Calculated properties

With PBEsol+D3, we obtain for Sr$_4$Bi$_2$O (#107) (remark: doubtful) a volume of 30 Å³ per atom.
With WC, we obtain for ordered In$_{0.5}$Al$_{0.5}$Se (#15) a volume of 25 Å³ per atom.
Calculations on InAg₂Sm (I4/mmm) with DFT-PBEsol yield a volume of 22 Å³ per atom. Measurements on InAg2Sm (Fm-3m) find a volume of 21.45 Å³/atom (diffraction).
Calculations on Cd$_5$ZnSSe$_5$ (#146) with Stillinger-Weber (force field) yield a volume of 26 Å³ per atom.
Calculations on InGaSSe$_2$ (#9) ((010) in-plane biaxial strain of -0.5%) with DFT-PBEsol yield a volume of 25 Å³ per atom.
With SevenNet-l3i5 (machine-learned potential), we obtain for BaHg$_2$ (#74) a volume of 34 Å³ per atom.
Calculations on HfVW (#156) with DFT (r2SCAN) yield a volume of 17 Å³ per atom.
Calculations on MgSe$_2$ (#140) with hybrid DFT (HSE06) yield a volume of 21 Å³ per atom.
Calculations on RuGe (Pm-3m) with r2SCAN-L yield a volume of 14 Å³ per atom.
With HSEsol+SOC, we obtain for Cs$_3$KCu$_3$Ag (#25) (remark: doubtful: it relaxed to a cell whose proportions differ from the given one's by over 8%) a volume of 38 Å³ per atom.
With r2SCAN+SOC, we obtain for BaCaZn$_2$Sn$_2$ (#164) a volume of 28 Å³ per atom.
Calculations on TiNi$_2$Ga (#123) with DFT (r2SCAN) yield a volume of 13 Å³ per atom. In the lab, TiNi2Ga (Fm-3m) shows a volume of 12.71 Å³/atom (diffraction).